Simulation summary

formula  symmetry  experimental value  theory  result
WTeSe  P-6m2, no. 187  -  r2SCAN+rVV10  m<sub>h</sub> (∥ ab) 0.55 m₀; effective mass of holes in the c direction 7.6 m₀
NaAg<sub>2</sub>AsO<sub>4</sub>  I-42m, no. 121  -  r2SCAN shifted to the HSE06 gap  theoretical excess of the optical onset over the energy gap 0.08 eV; threshold energy for direct absorption of 10 per micrometer 4.66 eV; α<sub>dir</sub>(589 nm) 0.00 per μm; ideal solar cell efficiency for a 0.5 μm thick absorber with direct absorption only 15.3 %
ZnMoN<sub>2</sub>  P6<sub>3</sub>mc, no. 186  -  r²SCAN  occupation n_3d per Zn atom 9.9; centroid of the occupied Zn 3d PDOS (E<sub>VBM</sub> = 0) -8.28 eV; occupation n_4d per Mo atom 4.3; centroid of the occupied Mo 4d PDOS (E<sub>VBM</sub> = 0) -4.39 eV; occupation n_2p per N atom 4.3; centroid of the occupied N 2p PDOS (E<sub>VBM</sub> = 0) -5.15 eV
Te<sub>2</sub>SeO<sub>7</sub>  Pmn2<sub>1</sub>, no. 31  -  r2SCAN+rVV10  EFG tensor eigenvalue V<sub>zz</sub> for Te -44.3 ×10²¹ V/m²; (V<sub>xx</sub> − V<sub>yy</sub>)/V<sub>zz</sub> at the Te site 0.12; EFG tensor eigenvalue V<sub>zz</sub> for Se -4.17 ×10²¹ V/m²; (V<sub>xx</sub> − V<sub>yy</sub>)/V<sub>zz</sub> at the Se site 0.04
C<sub>12</sub>H<sub>10</sub>Br<sub>2</sub>FeN<sub>2</sub>O<sub>6</sub>  P2<sub>1</sub>/c, no. 14  -  r2SCAN+rVV10  EFG tensor eigenvalue V<sub>zz</sub> for N -7.29 ×10²¹ V/m²; (V<sub>xx</sub> − V<sub>yy</sub>)/V<sub>zz</sub> at the N site 0.15; abs(C<sub>Q</sub>) for N 3.60 MHz; highest-frequency N NQR line 2.84 MHz; EFG tensor eigenvalue V<sub>zz</sub> for Fe 17.4 ×10²¹ V/m²; (V<sub>xx</sub> − V<sub>yy</sub>)/V<sub>zz</sub> at the Fe site 0.58
Cs<sub>2</sub>LiAgCl<sub>4</sub>  P4mm, no. 99  -  r2SCAN+rVV10  E above hull 9 meV/atom; E<sub>coh</sub> per atom 3.32 eV atom⁻¹; theoretical density 3.71 g cm⁻³
Y<sub>2</sub>FeSi  Amm2, no. 38  -  r²SCAN  orbital-resolved DOS at E<sub>F</sub> for Y 4d (eV⁻¹ per Y atom) 0.17; orbital-resolved DOS at E<sub>F</sub> for Fe 3d (eV⁻¹ per Fe atom) 0.12; orbital-resolved DOS at E<sub>F</sub> for Si 3p (eV⁻¹ per Si atom) 0.11
CaMgPtGa  C2/m, no. 12  -  r²SCAN  imaginary part of the interband dielectric function at 0.5 eV 63; imaginary part of the interband dielectric function at 0.75 eV 50; imaginary part of the interband dielectric function at 1 eV 33; imaginary part of the interband dielectric function at 1.25 eV 25; imaginary part of the interband dielectric function at 1.5 eV 21; imaginary part of the interband dielectric function at 2 eV 12
Fe7P4  P-6m2  -  r²SCAN  logarithmic derivative of the magnetic moment with respect to volume 2.07; K 157 GPa
C<sub>5</sub>H<sub>15</sub>NO<sub>7</sub>P<sub>2</sub>  P-1, no. 2  -  HSE  theoretical E<sub>g</sub> (direct) 7.90 eV; theoretical band gap with SOC 7.78 eV
YSc2Mg5  I4/mmm  -  r²SCAN  imaginary part of the interband dielectric function at 3 eV 8.0; imaginary part of the interband dielectric function at 5 eV 6.9
Ba<sub>19</sub>In<sub>9</sub>N<sub>9</sub>  C2/m, no. 12  volume = 31.00 Å³/atom (293 K, diffraction)  r2SCAN+rVV10  volume 30.6 Å^3/atom
La<sub>6</sub>GaAl<sub>2</sub>  Immm, no. 71  -  r²SCAN  average Bader charge of La 0.77 e; average Bader charge of Ga -1.83 e; average Bader charge of Al -1.38 e
CsScNpS<sub>5</sub>  Cmcm, no. 63  -  r2SCAN+rVV10  occupation n_3p per S atom 4.5; centroid of the occupied S 3p PDOS (E<sub>VBM</sub> = 0) -2.90 eV
K<sub>2</sub>Co(SeO<sub>3</sub>)<sub>2</sub>  C2/m, no. 12  -  r2SCAN+U  average Bader volume of K 18.2 Å³; average Bader volume of Co 9.6 Å³; average Bader volume of Se 13.9 Å³; average Bader volume of O 14.9 Å³
distrontium titanate (Sr<sub>2</sub>TiO<sub>4</sub>)  P2<sub>1</sub>/c, no. 14  -  r²SCAN  Pugh ratio (K/G) 2.17; longitudinal elastic wave velocity (v<sub>l</sub>) 5.59 km/s; shear-wave speed c<sub>s</sub> 2.99 km/s; mean sound velocity v<sub>m</sub> 3.34 km/s; θ<sub>D</sub> 398 K; minimum lattice thermal conductivity 1.0 W/(m K)
Pd<sub>5</sub>As  C2/m, no. 12  -  r²SCAN  orbital-resolved DOS at E<sub>F</sub> for Pd 4d (eV⁻¹ per Pd atom) 0.43; orbital-resolved DOS at E<sub>F</sub> for As 4s (eV⁻¹ per As atom) 0.085; orbital-resolved DOS at E<sub>F</sub> for As 4p (eV⁻¹ per As atom) 0.40
CuTi(PO<sub>4</sub>)<sub>2</sub>  P2<sub>1</sub>/m, no. 11  -  r2SCAN+U  occupation n_2p per O atom 5.0; centroid of the occupied O 2p PDOS (E<sub>VBM</sub> = 0) -3.00 eV
Be2 Cl8 Cs1 U1  R-3  -  r2SCAN+U  absolute value of the spin moment μ<sub>S</sub> at the U site (SOC included) 2.63 Bohr magnetons; total m<sub>s</sub> (with SOC) 2.90 μB per formula unit
Y<sub>2</sub>Ru<sub>3</sub>Ir  P6<sub>3</sub>/mmc, no. 194  -  r²SCAN  E<sub>f</sub> -0.48 eV atom⁻¹
Chevrel-phase PuMo<sub>6</sub>Se<sub>8</sub>  -  -  r²SCAN  selenium 4p band centre (filled states only, Fermi level at zero) -3.55 eV
Ti8Al3  C2/m  -  r²SCAN  G-modulus 64.0 GPa; E 161 GPa; negative ratio of transverse to axial strain 0.26; theoretical density 4.18 g cm⁻³; K 111 GPa; elastic anisotropy (universal index) 1.4
BaCeCuTeS2  Cmcm  -  r2SCAN+rVV10  electron effective mass for density of states calculations 1.0 m₀; conduction band effective density of states N<sub>c</sub> at 300 K 2.5e+19 cm⁻³; ΔE to next CB (same spin) 0.25 eV; hole density-of-states effective mass 32 m₀; effective valence band density of states (300 K) 4.6e+21 cm⁻³; energy offset ΔE to the next same-spin valence band 0.00 eV
PtCu<sub>3</sub>Zn<sub>4</sub>  Pmma, no. 51  -  r²SCAN  reflectance at a wavelength of 450 nm 53 %; reflectance at a wavelength of 550 nm 72 %; reflectance at a wavelength of 633 nm 81 %; reflectance at a wavelength of 650 nm 82 %
Li<sub>6</sub>NBr<sub>2</sub>Cl  I4/m, no. 87  -  r²SCAN  average Bader charge of Li 0.89 e; average Bader charge of N -2.47 e; average Bader charge of Br -0.96 e; average Bader charge of Cl -0.95 e
Ba2CdGe2O7  P-421m  -  r²SCAN  conduction-band effective mass parallel to the ab plane 0.38 m₀; effective mass of electrons along the crystallographic c axis 0.46 m₀
Pd<sub>5</sub>Pt<sub>2</sub>Au  C2/m, no. 12  -  r²SCAN  orbital-resolved DOS at E<sub>F</sub> for Pd 4d (eV⁻¹ per Pd atom) 1.33; orbital-resolved DOS at E<sub>F</sub> for Pt 5d (eV⁻¹ per Pt atom) 1.84; orbital-resolved DOS at E<sub>F</sub> for Au 5d (eV⁻¹ per Au atom) 0.45
Tl2TiI4Br2  C2/m  -  r2SCAN+rVV10  b-axis electron effective mass 1.0 m₀; conduction-band effective mass at 15° from the c axis 1.5 m₀; CB effective mass m<sub>e</sub>* at 15° from the a* direction 5.6 m₀
Ga<sub>2</sub>SnTe  I-42d, no. 122  -  r2SCAN+rVV10  C11 70.3 GPa; C12 36.4 GPa; C13 33.6 GPa; C33 71.8 GPa; C44 33.7 GPa; C66 35.9 GPa
Cs<sub>2</sub>PbNiCl<sub>6</sub>  Fm-3m, no. 225  -  r2SCAN+U+rVV10  largest on-site spin moment (sphere-integrated) 1.67 Bohr magnetons
Li<sub>3</sub>GaGeO<sub>5</sub>  Pna2<sub>1</sub>, no. 33  -  r²SCAN  EFG tensor eigenvalue V<sub>zz</sub> for Ga -3.12 ×10²¹ V/m²; (V<sub>xx</sub> − V<sub>yy</sub>)/V<sub>zz</sub> at the Ga site 0.41; abs(C<sub>Q</sub>) for Ga 12.9 MHz; highest-frequency Ga NQR line 6.63 MHz; EFG tensor eigenvalue V<sub>zz</sub> for Ge -9.67 ×10²¹ V/m²; (V<sub>xx</sub> − V<sub>yy</sub>)/V<sub>zz</sub> at the Ge site 0.82
Ni2Pt3Ga3  P63/mcm  -  r²SCAN  abs(C<sub>Q</sub>) for Ga 28.6 MHz; highest-frequency Ga NQR line 14.3 MHz